Calculated properties

We ran SCAN on hexagonal Ce2O3 and found that its unit-cell parameter a is 3.858 Å and its c is 6.050 Å. As measured, Ce2O3 (P-3m1) has a = 3.891, c = 6.059 Å (hexagonal).
When EuRu4Sb12 (Im-3) is calculated with r2SCAN+rVV10, the unit-cell parameter a is 9.304 Å. Experimentally, it has a = 9.288 Å (single crystal, 296 K, single-crystal X-ray diffraction).
We ran r2SCAN+D4 on Co2MnGe (#225) and found that its unit-cell parameter a is 5.669 Å. Measurements on it find a = 5.743 Å (L2_1 Heusler, bulk).
When orthorhombic CrB is calculated with revPBE+D3, the unit-cell parameter a is 2.882 Å, the unit-cell parameter b is 7.746 Å and the c is 2.879 Å. In experiments on it, a = 2.967, b = 7.853, c = 2.927 Å (polycrystal, X-ray diffraction, on the paper's own axes).
When MnGeO3 (#61) is calculated with r2SCAN+D3 (remark: D3 may have made this false), the unit-cell parameter a is 5.445 Å, the unit-cell parameter b is 19.251 Å and the c is 9.196 Å. Experiment gives it a = 5.437, b = 19.245, c = 9.228 Å (diffraction, on the paper's own axes).
We ran DFT (r2SCAN) on AlAs and found that its unit-cell parameter a is 5.676 Å. Measurements on AlAs (F-43m) find a = 5.62 Å (zincblende, 298 K).
When 1T-TiS2 (#164) is calculated with vdW-DF2, the unit-cell parameter a is 3.521 Å and the c is 5.968 Å. In experiments on TiS2 (P-3m1), a = 3.4, c = 5.7 Å (1T).
When Ta2AlC MAX phase (P63/mmc) is calculated with r2SCAN-L, the unit-cell parameter a is 3.084 Å and the c is 13.922 Å. In experiments on it, a = 3.07, c = 13.8 Å (MAX phase).
We ran DFT (PBE) on B20 PtAl (#198) and found that its unit-cell parameter a is 4.915 Å. In experiments on it, a = 4.864 Å (cubic chiral B20 (FeSi type), 300 K, powder XRD).
We ran rev-vdW-DF2 on rhombohedral Ni3S2 and found that its unit-cell parameter a is 5.703 Å and its c is 7.066 Å. As measured, it has a = 5.746, c = 7.134 Å (heazelwoodite, rhombohedral).
We ran DFT (PBE) on KFeO2 (#61) and found that its unit-cell parameter a is 5.664 Å, its unit-cell parameter b is 11.329 Å and its c is 15.966 Å. Experiment gives it a = 5.6, b = 11.26, c = 15.941 Å (320 K, neutron powder diffraction, on the paper's own axes).
When H3PO4 (#14) is calculated with PBE+D3, the unit-cell parameter a is 5.826 Å, the unit-cell parameter b is 4.780 Å, the c is 11.673 Å and the β is 95.85 deg.
We ran B3LYP on ilmenite NiTiO3 (R-3) and found that its unit-cell parameter a is 5.062 Å and its c is 13.937 Å. Measurements on it find a = 5.031, c = 13.788 Å (ilmenite, 298 K).
When delafossite CuInO2 (R-3m) is calculated with rVV10, the unit-cell parameter a is 3.366 Å and the c is 17.561 Å. Measurements on CuInO2 (R-3m) find a = 3.29, c = 17.39 Å (3-layer polytype, powder).
When C14 HfMn2 is calculated with PBE0, the unit-cell parameter a is 5.407 Å and the c is 8.618 Å. In the lab, it shows a = 5.007, c = 8.237 Å (MgZn2 type (C14)).
When NaSmP2S6 (#14) is calculated with PBE+D3, the unit-cell parameter a is 11.440 Å, the unit-cell parameter b is 7.263 Å, the c is 10.956 Å and the β is 111.52 deg.
We ran PBE+D3 on uraninite (UO2) and found that its unit-cell parameter a is 5.392 Å. In experiments on UO2 (Fm-3m), a = 5.468 Å (powder, X-ray diffraction).
We ran r2SCAN+D4 on rock-salt BaO (#225) and found that its unit-cell parameter a is 5.531 Å. When it is measured, a = 5.52 Å (powder, X-ray diffraction).
We ran r2SCANh on Na2B8O13 (#14) and found that its unit-cell parameter a is 8.368 Å, its unit-cell parameter b is 17.757 Å, its c is 6.491 Å and its β is 97.54 deg.
We ran r2SCAN+D3 on Cu2O(SO4) (#12) and found that its unit-cell parameter a is 9.297 Å, its unit-cell parameter b is 6.268 Å, its c is 7.581 Å and its β is 122.01 deg. In experiments on it, a = 9.355, b = 6.312, c = 7.628 Å (monoclinic dolerophanite, C2/m setting, x-ray diffraction, on the paper's own axes).
We ran vdW-DF2 on C15 LuFe2 (#227) and found that its unit-cell parameter a is 7.291 Å. In experiments on it, a = 7.215 Å (MgCu2 type).
When CsCl-type TlI (#221) is calculated with BEEF-vdW, the unit-cell parameter a is 4.357 Å. As measured, it has a = 4.2 Å (cP2).
When beta-SeCl4 is calculated with r2SCAN+D3, the unit-cell parameter a is 16.358 Å, the unit-cell parameter b is 9.985 Å, the c is 14.713 Å and the β is 116.78 deg.
When η-AuSn4 (Ccce) is calculated with BEEF-vdW, the unit-cell parameter a is 6.690 Å, the unit-cell parameter b is 12.119 Å and the c is 6.731 Å. Experiment gives it a = 6.547, b = 11.757, c = 6.496 Å (X-ray diffraction, on the paper's own axes).
When Th3N4 (#166) is calculated with r2SCAN+rVV10, the unit-cell parameter a is 3.868 Å and the c is 27.270 Å. When Th3N4 (R-3m) is measured, a = 3.87, c = 27.39 Å (hexagonal).
We ran revTPSS on BaMgF4 (#36) and found that its unit-cell parameter a is 4.123 Å, its unit-cell parameter b is 14.668 Å and its c is 5.862 Å. In the lab, it shows a = 4.119, b = 14.463, c = 5.811 Å (10 K, diffraction, on the paper's own axes).
When CaMgSi (#62) is calculated with B3LYP, the unit-cell parameter a is 7.518 Å, the unit-cell parameter b is 4.440 Å and the c is 8.330 Å. As measured, CaMgSi (Pnma) has a = 7.482, b = 4.432, c = 8.313 Å (on the paper's own axes).
We ran optB86b-vdW on α-KHF2 (#140) and found that its unit-cell parameter a is 5.647 Å and its c is 6.733 Å. When it is measured, a = 5.67, c = 6.81 Å (diffraction).
We ran DFT (LDA) on KI (Fm-3m) and found that its unit-cell parameter a is 6.818 Å. Experiment gives it a = 7.05 Å (298 K).
We ran DFT (PBEsol) on fluorite-type LaH2 (Fm-3m) and found that its unit-cell parameter a is 5.595 Å. Experiment gives LaH2 (Fm-3m) a = 5.667 Å (fluorite, X-ray diffraction).
When Heusler Ni2VSn (#225) is calculated with optB86b-vdW, the unit-cell parameter a is 6.008 Å. In the lab, it shows a = 6.035 Å (diffraction).
When D022 VPt3 is calculated with revPBE+D3, the unit-cell parameter a is 3.826 Å and the c is 7.783 Å. In the lab, it shows a = 3.846, c = 7.796 Å.